DFT results

When a nanosheet of germanium(II) selenide (GeSe) is calculated with HSEsol, the calculated smallest direct gap is 1.215 eV.
We ran PBE+D3(BJ) on PdAs2 (I4/mmm) (+1.2% biaxial strain in the (001) plane) and found that its volume is 17 Å³ per atom. In the lab, unstrained PdAs2 (Pa-3) shows a volume of 17.87 Å³/atom (diffraction).
When germanium disulphide (GeS<sub>2</sub>) (P6<sub>2</sub>22) is calculated with r²SCAN, the hole mass (harmonic mean over directions) is 1.285 m_e.
When a nanosheet of S<sub>4</sub>SnZr is calculated with WC, the ionization energy is 6.5 eV.
We ran r²SCAN on K<sub>6</sub>S<sub>4</sub>Zn (P6<sub>3</sub>mc) (-0.75% uniaxial strain along [11-20]) and found that its calculated smallest direct gap is 2.476 eV.
When YGaInN3 (P3m1) (on the lattice of YScInN3) is calculated with GW (G0W0 from PBE), the calculated band gap is 1.4 eV.
We ran PBE+D3 on BaCaF<sub>4</sub> (R-3m) (+0.75% biaxial strain in the (11-20) plane) and found that its calculated band gap is 6.5 eV.
When vacancy-ordered double perovskite cesium chlorostannate (-1.5% biaxial strain in the (001) plane) is calculated with HSE06@PBE, the calculated smallest direct gap is 3.943 eV. In the lab, unstrained Cs2SnCl6 (Fm-3m) shows an optical gap of 4.66 eV (diffuse reflectance).
When AgAl<sub>5</sub>MoW (P4/mmm) (+2.4% biaxial strain in the (100) plane) is calculated with EAM (force field), the volume is 17 Å³ per atom.
When C<sub>2</sub>SiTi (P3m1) is calculated with r²SCAN (remark: doubtful: it includes the strain energy of another functional's geometry), the formation energy is -0.3 eV per atom.
When tungstia (WO<sub>3</sub>) (P4/nmm) is calculated with GGA-PBE, the shear modulus (Hill average) is 94.68 GPa, the Young's modulus (Hill average) is 238.3 GPa, the energy relative to the P6/mmm structure is -33.35 meV/atom, the Poisson's ratio (Hill average) is 0.258 and the longitudinal speed of sound in a polycrystal is 6.557 km/s.
When MoN<sub>2</sub>Ti (P4/mmm) is calculated with RPBE, the density of states at the Fermi level is 0.601 states/eV per atom and the mean Fermi velocity is 5.209 10⁵ m/s.
When GeSc<sub>2</sub>Te<sub>4</sub> (I-4m2) is calculated with GGA-PBE, the volume is 29 Å³ per atom.
When dialuminum trisulfide (Al<sub>2</sub>S<sub>3</sub>) (Cc) (-1.5% biaxial strain in the (001) plane) is calculated with PBE0@PBE, the calculated band gap is 4.6 eV. Experiment gives unstrained Al2S3 (P61) a band gap of 4.1 eV.
When BiMg<sub>14</sub>Si (Amm2) (-0.75% biaxial strain in the (001) plane) is calculated with PET-OMAD-S (machine-learned potential), the volume is 22 Å³ per atom.
We ran EAM (force field) on Ni3Al (Fm-3m) (at 3 GPa) and found that its lowest optical phonon at the zone centre (negative if imaginary) is 232.8 cm⁻¹.
When MgO<sub>6</sub>Sn<sub>2</sub>Zn (R3) is calculated with GGA-PBEsol, the bulk modulus is 156 GPa.
We ran GFN1-xTB (tight binding) on C<sub>2</sub>Ge<sub>4</sub>Si<sub>5</sub>Sn (Cm) (+2.4% uniaxial strain along [100]) and found that its density of states within about 0.4 eV of the Fermi level is 0.101 states/eV per atom, its energy relative to the unstrained cell is 3.001 meV/atom and its uniaxial stress, positive in tension is 2.097 GPa.
We ran HSE06@PBE on wurtzite cadmium(II) selenide (started as wurtzite) and found that its calculated smallest direct gap is 1.372 eV. In the lab, it shows a band gap of 1.8 eV (hexagonal).
We ran Stillinger-Weber (force field) on CdHgTe<sub>4</sub>Zn<sub>2</sub> (P-42m) and found that its bulk modulus is 47 GPa.
When BiLi<sub>2</sub>O<sub>6</sub>Sb (R3) is calculated with GGA-PBEsol, the volume is 12 Å³ per atom.
When Al<sub>2</sub>GaP<sub>3</sub> (Imm2) is calculated with GGA-PBE (remark: doubtful), the electron effective mass is 0.34 electron masses.
We ran GGA-PBEsol on Ga<sub>2</sub>IrMn (P4/mmm) and found that its volume is 13 Å³ per atom.
When SbW (P6<sub>3</sub>/mmc) is calculated with DFT-LDA (remark: doubtful), the density of states within about 0.2 eV of the Fermi level is 0.479 states/eV per atom and the mean Fermi velocity is 3.778 10⁵ m/s.
When NbO<sub>8</sub>TaY<sub>2</sub> (P2) (+3% uniaxial strain along [010]) is calculated with RPBE, the calculated band gap is 3.6 eV.
When ε-FeSi (P213) (-1% biaxial strain in the (111) plane) is calculated with r2SCANh (remark: doubtful: the step to a band edge, which was taken from another method's bands, may not hold here), the calculated band gap is 1.0 eV. In experiments on unstrained FeSi (cubic B20, P213), the band gap is 0.07 eV (single crystal, infrared reflectivity).
When alpha-beryllium dichloride (+2% biaxial strain in the (100) plane) is calculated with LDA (VWN), the calculated smallest direct gap is 6.301 eV.
We ran GGA-PBEsol on a nanosheet of Hf<sub>2</sub>S<sub>2</sub>Se<sub>4</sub>Zr (-2% biaxial strain in its plane) and found that its calculated band gap is 0.2 eV.
When C<sub>5</sub>Si<sub>4</sub>Ta (Cm) is calculated with GGA-PBE, the density of states within about 0.2 eV of the Fermi level is 0.311 states/eV per atom.
We ran DFT-LDA on GeS<sub>2</sub>Se<sub>2</sub>Sn (Pm) (+2.4% uniaxial strain along [001], other dimensions held) and found that its lowest optical phonon at the zone centre (negative if imaginary) is 75.04 cm⁻¹.
We ran HSE06@PBE on HfN<sub>4</sub>Si<sub>2</sub> (Cc) and found that its calculated smallest direct gap is 3.348 eV.
When AlCl3 (C2/m) is calculated with mBJ, the calculated band gap is 6.4 eV.